DFT results

Ni1 Si4 Ti1 (11-20) in R-3m, 3.7 Å thin film
functional: PBE
electronic density of states near the Fermi level (within about 0.2 eV): 0.518 states/eV per atom

ordered Si0.875Ge0.125 in R3
functional: MS2
remark: doubtful: it includes the strain energy of another functional's geometry
mixing energy relative to Si and Ge in the Ia-3 structure: 12.62 meV/atom

wurtzite InSb in P63mc, (10-10) surface, 12.1 Å film
functional: PET-MAD-S 1.6 (machine-learned potential)
surface energy γ: 0.40 J/m^2

Hf1 N3 Zr2 in P-3m1
functional: PET-MAD-S 1.6 (machine-learned potential)
heat of formation: -1.96 eV atom⁻¹

Ge-III (001), H-terminated 8.8 Å slab
functional: HSE06@PBE
electron affinity: 3.45 eV

Pt3 S2 Se2 Te2 in P1
functional: PBEsol
heat of formation: -0.39 eV atom⁻¹

Cd1 Se1 (001) in Fm-3m, 17.0 Å thin film
functional: PBE+D3(BJ)
remark: doubtful: it includes the strain energy of another functional's geometry
surface energy γ: 0.48 J/m^2

Pb1 S4 W1 (001) in I41/a, 15.5 Å thin film
functional: PBEsol
mean distance to the closest neighbouring atom: 2.310 angstrom
distance between the top and bottom atomic planes of the slab: 14.14 angstrom
min. internuclear distance: 2.183 angstrom

rhombohedral LaAlO3, Y atom occupying a La lattice site, 1-in-8 replacement
functional: PBEsol
substitution energy: 0.30 eV

As1 Ca3 O8 P1 in R3m
functional: PBEsol+D3(BJ)
remark: doubtful
harmonic average of the effective mass of holes over crystal directions: 2.012 m0

Al2 As3 B1 (11-20) in P3m1, 7.7 Å thin film
functional: PW91
VBM depth below vacuum: 5.12 eV

baddeleyite-type HfO2 (001), 13.2 Å thin film
functional: SevenNet-l3i5 (machine-learned potential)
surface energy γ: 1.34 J/m^2

Ba2 O6 Re1 W1 in Fm-3m
functional: PBEsol
electronic density of states near the Fermi level (within about 0.4 eV): 0.342 states/eV per atom

Ag1 Co1 (11-20) in P-6m2, 4.0 Å thin film
functional: PBE
electronic density of states near the Fermi level (within about 0.2 eV): 0.993 states/eV per atom
electron spin polarization in an energy window around E_F: -63.10 %
largest local magnetic moment (spin contribution): 1.958 μB

As3 Ga6 N2 Sb1 in Cm
functional: PET-MAD-S 1.6 (machine-learned potential)
average volume per atom: 19.3 Å³ per atom

N3 Ta2 V1 in P-6, Hf atom occupying a Ta lattice site (6-fold site), 16.7% Hf substitution
functional: r2SCAN
electronic density of states near the Fermi level (within about 0.4 eV): 0.164 states/eV per atom

Ag1 Cu1 (001) in C2/m, 8.6 Å thin film
functional: r2SCAN
computed energy gap: 0.00 eV

InAl3Ga2N6 in Cm, Eu substituting for In, 1 in 4
functional: r2SCAN
total spin moment m_s of the cell: 6 μB
largest local magnetic moment (spin contribution): 5.902 μB

tetragonal LaNbO4
functional: PET-OMAD-S (machine-learned potential)
average volume per atom: 14.2 Å³ per atom
experimental value: LaNbO4 (C2/c): volume 13.85 Å³/atom (diffraction)

Al1 In2 N5 Sc2 in Imm2
functional: LDA
remark: doubtful: it includes the strain energy of another functional's geometry
heat of formation: -1.17 eV atom⁻¹

Mn1 Sb1 (11-20) in P63/mmc, 4.0 Å thin film
functional: r2SCAN
work function φ: 4.56 eV

HfSiTe in P4/nmm, (100) surface, 7.3 Å film
functional: MACE-MPA-0 (machine-learned potential)
surface energy γ: 1.36 J/m^2

ordered BiBr0.5I2.5 in Cm, atomically thin sheet, 1-layer slab
functional: PBE+D3(BJ)
remark: doubtful
electron affinity: 3.99 eV

In1 Sb1 Se1 Te2 in R3m, I atom occupying a Te lattice site (6-fold site), 1-in-14 replacement
functional: r²SCAN+D3(BJ)
a: 4.228 angstrom
c-axis lattice parameter: 29.48 angstrom
average nearest-neighbor distance at the 6-coordinate dopant site: 3.299 angstrom
volumetric strain based on volume per atom: 0.757 %